PET-MAD-S 1.6 (machine-learned potential) predicts that Sc$_2$Pd$_2$Ga (Immm) has a volume per atom of 18.1 A^3/atom.
PBEsol gives Hf3Zr3RuS (P1) a volume per atom of 19.9 A^3/atom.
MACE-MPA-0 (machine-learned potential) gives MgZn5GeO8 (Immm) a volume per atom of 10.7 A^3/atom.
MACE-MPA-0 (machine-learned potential) gives Mg$_7$Sn (I4/mmm) a volume per atom of 23.0 A^3/atom.
PBEsol gives FeGe (Pm$\bar{3}$m) a volume per atom of 11.7 A^3/atom. Measurements on FeGe (P213) find a volume of 12.89 Å³/atom (diffraction).
MACE-MPA-0+D3(BJ) (machine-learned potential) gives Sn$_2$GeSiO$_8$ (Imm2) a volume per atom of 10.5 A^3/atom.
r²SCAN+D3(BJ) predicts that YLuO$_3$ (R3c) has a volume per atom of 13.9 A^3/atom.
PBEsol predicts that zinc-blende ScN (F-43m) has a volume per atom of 14.2 A^3/atom. When ScN (Fm-3m) is measured, the volume is 11.46 Å³/atom (diffraction).
r2SCAN gives Ga$_2$AlInAs$_2$Sb$_2$ (C2/m) a volume per atom of 27.9 A^3/atom.
vdW-DF3-opt1 gives I3K2Rb (Immm) a volume per atom of 43.6 A^3/atom.
r2SCAN gives Ag$_4$Zn$_2$SnSiO$_8$ (P1) a volume per atom of 13.9 A^3/atom.
MACE-MPA-0 (machine-learned potential) gives WTiO4 (P21) a volume per atom of 10.8 A^3/atom.
BEEF-vdW predicts that La$_2$Fe$_2$CoPtB$_4$ (C222) has a volume per atom of 14.2 A^3/atom.
r2SCAN gives HfMoSi (P$\bar{6}$2m) a volume per atom of 16.4 A^3/atom.
r²SCAN+rVV10 predicts that SrNiAl2 (Cmcm) has a volume per atom of 20.6 A^3/atom.
PBEsol gives Ta$_5$W$_4$Al (P4/mmm) a volume per atom of 16.5 A^3/atom.